{"formula": "BiAgBa", "sg": "P63/mmc", "measured": "Debye temperature = 173 K (single crystal, calorimetric, low-temperature Cp/T fit with T^3 and T^5 terms)", "xc": "r²SCAN", "C44 [GPa]": 22.12, "polycrystalline Poisson's ratio ν (Hill average)": 0.237, "isotropic aggregate VP [km s⁻¹]": 3.090, "transverse elastic wave velocity in the polycrystal [km s⁻¹]": 1.813, "Debye temperature derived from elastic moduli [K]": 185.8}